Task: estimate the PET-OMat-S (machine-learned potential) result for hexagonal NiSe [P63/mmc].
Answer: elastic tensor component C44 23.45 GPa, isotropic Poisson ratio (VRH) 0.385, longitudinal wave velocity of the polycrystalline aggregate 4.445 km/s, polycrystalline transverse sound velocity 1.920 km/s and Debye characteristic temperature from elastic data 259.6 K

Q: What does EAM (force field) give for CoAgAl₅ [R3m] (remark: doubtful: it relaxed to a cell whose proportions differ from the given one's by over 8%)?
A: The elastic tensor component C44 is 30.34 GPa, the isotropic Poisson ratio (VRH) is 0.338, the longitudinal wave velocity of the polycrystalline aggregate is 5.590 km/s, the polycrystalline transverse sound velocity is 2.767 km/s and the Debye characteristic temperature from elastic data is 368.3 K.

Task: estimate the EAM (force field) result for TiNi₄Pt₅ [P4/mmm].
Answer: elastic tensor component C44 78.81 GPa, isotropic Poisson ratio (VRH) 0.382, longitudinal wave velocity of the polycrystalline aggregate 4.139 km/s, polycrystalline transverse sound velocity 1.810 km/s and Debye characteristic temperature from elastic data 257.0 K

Task: estimate the SevenNet-0 (machine-learned potential) result for Cu₃AgAl₄O₈ [R-3m].
Answer: elastic tensor component C44 27.94 GPa, isotropic Poisson ratio (VRH) 0.324, longitudinal wave velocity of the polycrystalline aggregate 6.874 km/s, polycrystalline transverse sound velocity 3.507 km/s and Debye characteristic temperature from elastic data 534.0 K

Task: estimate the SevenNet-0 (machine-learned potential) result for Mg₃Sc₄Al [P4/mmm].
Answer: elastic tensor component C44 31.85 GPa, isotropic Poisson ratio (VRH) 0.366, longitudinal wave velocity of the polycrystalline aggregate 5.486 km/s, polycrystalline transverse sound velocity 2.520 km/s and Debye characteristic temperature from elastic data 299.8 K

Task: estimate the PET-OMat-S (machine-learned potential) result for Ti₂Co₃Ni₂Al₃ [P4mm].
Answer: elastic tensor component C44 84.57 GPa, isotropic Poisson ratio (VRH) 0.340, longitudinal wave velocity of the polycrystalline aggregate 6.110 km/s, polycrystalline transverse sound velocity 3.005 km/s and Debye characteristic temperature from elastic data 433.8 K

Q: What does PET-OMat-S (machine-learned potential) give for Sc₂CrPd₉ [P4/mmm]?
A: The elastic tensor component C44 is 85.44 GPa, the isotropic Poisson ratio (VRH) is 0.309, the longitudinal wave velocity of the polycrystalline aggregate is 4.703 km/s, the polycrystalline transverse sound velocity is 2.473 km/s and the Debye characteristic temperature from elastic data is 329.0 K.

Task: estimate the MACE-MPA-0 (machine-learned potential) result for InGa₂B₂Bi₅ [R3m].
Answer: elastic tensor component C44 12.42 GPa, isotropic Poisson ratio (VRH) 0.356, longitudinal wave velocity of the polycrystalline aggregate 2.809 km/s, polycrystalline transverse sound velocity 1.327 km/s and Debye characteristic temperature from elastic data 146.0 K

Q: What does SevenNet-0 (machine-learned potential) give for CdGa₄P₄Se [Cm]?
A: The elastic tensor component C44 is 20.36 GPa, the isotropic Poisson ratio (VRH) is 0.331, the longitudinal wave velocity of the polycrystalline aggregate is 4.743 km/s, the polycrystalline transverse sound velocity is 2.384 km/s and the Debye characteristic temperature from elastic data is 283.1 K.

Task: estimate the r2SCAN meta-GGA result for CeNiPb [P6₃/mmc].
Answer: elastic tensor component C44 42.75 GPa and isotropic Poisson ratio (VRH) 0.429

Task: estimate the PET-MAD-S 1.6 (machine-learned potential) result for Rb₂CaBr₂I₂ [I4/mmm].
Answer: elastic tensor component C44 3.66 GPa, isotropic Poisson ratio (VRH) 0.290, longitudinal wave velocity of the polycrystalline aggregate 2.572 km/s, polycrystalline transverse sound velocity 1.398 km/s and Debye characteristic temperature from elastic data 133.3 K

Q: What does PET-MAD-S 1.6 (machine-learned potential) give for TiAuGa [P-6m2] (remark: doubtful: it relaxed to a cell whose proportions differ from the given one's by over 8%)?
A: The elastic tensor component C44 is 60.43 GPa, the highest phonon frequency at q = 0 for the cell used in the calculation is 240.4 cm⁻¹, the isotropic Poisson ratio (VRH) is 0.330, the longitudinal wave velocity of the polycrystalline aggregate is 4.336 km/s, the polycrystalline transverse sound velocity is 2.182 km/s and the Debye characteristic temperature from elastic data is 284.4 K.

Q: What does MACE-MPA-0 (machine-learned potential) give for CaZrPI [R3m]?
A: The elastic tensor component C44 is 23.02 GPa, the isotropic Poisson ratio (VRH) is 0.256, the longitudinal wave velocity of the polycrystalline aggregate is 3.998 km/s, the polycrystalline transverse sound velocity is 2.290 km/s and the Debye characteristic temperature from elastic data is 258.4 K.

Q: What does DFT (PBEsol) give for B₂AsN [R3m] (remark: doubtful: the cell is unstable against strain in DFT)?
A: The elastic tensor component C44 is 111.5 GPa, the isotropic Poisson ratio (VRH) is 0.310, the hardness (Vickers, empirical estimate) is 12.52 GPa, the longitudinal wave velocity of the polycrystalline aggregate is 7.940 km/s, the polycrystalline transverse sound velocity is 4.166 km/s and the Debye characteristic temperature from elastic data is 652.5 K.

Q: What does MACE-MPA-0 (machine-learned potential) give for BaLa₂FeO₆ [R-3]?
A: The elastic tensor component C44 is 11.47 GPa, the isotropic Poisson ratio (VRH) is 0.314, the longitudinal wave velocity of the polycrystalline aggregate is 4.014 km/s, the polycrystalline transverse sound velocity is 2.090 km/s and the Debye characteristic temperature from elastic data is 272.1 K.

Task: estimate the PET-OMat-S (machine-learned potential) result for triple perovskite barium cobalt niobate.
Answer: elastic tensor component C44 51.89 GPa, isotropic Poisson ratio (VRH) 0.291, longitudinal wave velocity of the polycrystalline aggregate 5.815 km/s, polycrystalline transverse sound velocity 3.157 km/s and Debye characteristic temperature from elastic data 432.6 K

Task: estimate the PET-OMat-S (machine-learned potential) result for Li4Cu3 [I4/mmm].
Answer: elastic tensor component C44 17.61 GPa, isotropic Poisson ratio (VRH) 0.306, longitudinal wave velocity of the polycrystalline aggregate 3.910 km/s, polycrystalline transverse sound velocity 2.065 km/s and Debye characteristic temperature from elastic data 285.0 K

Task: estimate the MACE-MPA-0 (machine-learned potential) result for Hf₂VRu [P4/mmm] (at the lattice parameters of Hf₂TaRu).
Answer: elastic tensor component C44 46.24 GPa, isotropic Poisson ratio (VRH) 0.299, longitudinal wave velocity of the polycrystalline aggregate 3.861 km/s, polycrystalline transverse sound velocity 2.069 km/s and Debye characteristic temperature from elastic data 259.7 K

Q: What does PET-OMat-S (machine-learned potential) give for FePdSb [P4/nmm]?
A: The elastic tensor component C44 is 12.20 GPa, the isotropic Poisson ratio (VRH) is 0.397, the longitudinal wave velocity of the polycrystalline aggregate is 3.872 km/s, the polycrystalline transverse sound velocity is 1.603 km/s and the Debye characteristic temperature from elastic data is 209.2 K.

As measured, Si (Fd-3m) has a Poisson's ratio of 0.28 (298 K), a longitudinal speed of sound of 9 km/s (anisotropic) and a transverse speed of sound of 5.84 km/s. As measured, Si (cubic, Fd-3m) has a Knoop hardness of 1150 kgf/mm² (298 K). As measured, Si (diamond, Fd-3m) has a Debye temperature of 650 K (0 K).
Task: estimate the Tersoff (force field) result for lonsdaleite silicon.
Answer: elastic tensor component C44 45.39 GPa, isotropic Poisson ratio (VRH) 0.274, hardness (Vickers, empirical estimate) 7.847 GPa, longitudinal wave velocity of the polycrystalline aggregate 8.473 km/s, polycrystalline transverse sound velocity 4.725 km/s and Debye characteristic temperature from elastic data 576.7 K

Q: What does rigid-ion Morse (force field) give for Sr₄MgO₅ [I4/m]?
A: The elastic tensor component C44 is 33.05 GPa, the isotropic Poisson ratio (VRH) is 0.264, the longitudinal wave velocity of the polycrystalline aggregate is 5.448 km/s, the polycrystalline transverse sound velocity is 3.087 km/s and the Debye characteristic temperature from elastic data is 409.2 K.

Task: estimate the MACE-MPA-0 (machine-learned potential) result for Ti4CoAg [P4/mmm].
Answer: elastic tensor component C44 73.13 GPa, isotropic Poisson ratio (VRH) 0.335, longitudinal wave velocity of the polycrystalline aggregate 5.825 km/s, polycrystalline transverse sound velocity 2.900 km/s and Debye characteristic temperature from elastic data 385.8 K

Task: estimate the PET-OMat-S (machine-learned potential) result for CrPt₅As [P4/mmm].
Answer: elastic tensor component C44 61.79 GPa, isotropic Poisson ratio (VRH) 0.344, longitudinal wave velocity of the polycrystalline aggregate 3.999 km/s, polycrystalline transverse sound velocity 1.948 km/s and Debye characteristic temperature from elastic data 258.3 K

Task: estimate the SevenNet-0 (machine-learned potential) result for SmMn₂Ga₂ [I4/mmm] (remark: not the ground state).
Answer: elastic tensor component C44 31.59 GPa and isotropic Poisson ratio (VRH) 0.396

In experiments on MnSi (P213), the C44 is 121.5 GPa (cubic B20, single crystal, 300 K, resonant ultrasound spectroscopy), the ordered moment is 0.4 μB (B20, for Mn, approximate, low-temperature helical phase) and the Debye temperature is 660 K (single crystal, from elastic constants, from measured low-temperature elastic constants).
Q: What does r2SCAN meta-GGA give for B20 manganese monosilicide [P2₁3]?
A: The elastic tensor component C44 is 94.41 GPa, the largest on-site spin moment is 2.272 μB, the isotropic Poisson ratio (VRH) is 0.261, the longitudinal wave velocity of the polycrystalline aggregate is 7.486 km/s, the polycrystalline transverse sound velocity is 4.256 km/s and the Debye characteristic temperature from elastic data is 618.1 K.

Q: What does SevenNet-l3i5 (machine-learned potential) give for PtPd₃Ga₄ [R3]?
A: The elastic tensor component C44 is 22.96 GPa, the isotropic Poisson ratio (VRH) is 0.410, the longitudinal wave velocity of the polycrystalline aggregate is 3.849 km/s, the polycrystalline transverse sound velocity is 1.505 km/s and the Debye characteristic temperature from elastic data is 204.8 K.

Task: estimate the r2SCAN meta-GGA result for Pb₂AlNbO₆ [Fm-3m].
Answer: elastic tensor component C44 116.4 GPa, isotropic Poisson ratio (VRH) 0.277, longitudinal wave velocity of the polycrystalline aggregate 6.098 km/s, polycrystalline transverse sound velocity 3.389 km/s and Debye characteristic temperature from elastic data 489.8 K

Measurements on C (diamond, Fd-3m) find a Poisson's ratio of 0.07 (298 K), a Knoop hardness of 7000 kgf/mm² (natural), a longitudinal speed of sound of 18500 m/s, a transverse speed of sound of 12.8 km/s and a Debye temperature of 1860 K (approximate value).
Task: estimate the GFN1-xTB (tight binding) result for lonsdaleite (C) [P63/mmc].
Answer: elastic tensor component C44 444.9 GPa, isotropic Poisson ratio (VRH) 0.133, hardness (Vickers, empirical estimate) 77.52 GPa, longitudinal wave velocity of the polycrystalline aggregate 18.43 km/s, polycrystalline transverse sound velocity 11.98 km/s and Debye characteristic temperature from elastic data 2206 K

Task: estimate the PET-MAD-S 1.6+D3(BJ) (machine-learned potential) result for Na₂PdI₆ [R-3].
Answer: elastic tensor component C44 8.84 GPa and isotropic Poisson ratio (VRH) 0.303

Q: What does PET-OMAD-S (machine-learned potential) give for Cs2ScBr5 [P4/mmm] (on the lattice of Cs2ScCl5)?
A: The elastic tensor component C44 is 9.92 GPa, the isotropic Poisson ratio (VRH) is 0.295, the longitudinal wave velocity of the polycrystalline aggregate is 2.938 km/s, the polycrystalline transverse sound velocity is 1.585 km/s and the Debye characteristic temperature from elastic data is 162.5 K.

Q: What does HSE06 hybrid DFT give for Ni3Si [Pm-3m]?
A: The elastic tensor component C44 is 140.9 GPa, the isotropic Poisson ratio (VRH) is 0.296, the longitudinal wave velocity of the polycrystalline aggregate is 6.841 km/s, the polycrystalline transverse sound velocity is 3.680 km/s and the Debye characteristic temperature from elastic data is 561.1 K.

Task: estimate the SevenNet-0 (machine-learned potential) result for Y₃Ni₂AgAl₃ [P-62m].
Answer: elastic tensor component C44 27.83 GPa, isotropic Poisson ratio (VRH) 0.395, longitudinal wave velocity of the polycrystalline aggregate 4.398 km/s, polycrystalline transverse sound velocity 1.829 km/s and Debye characteristic temperature from elastic data 229.9 K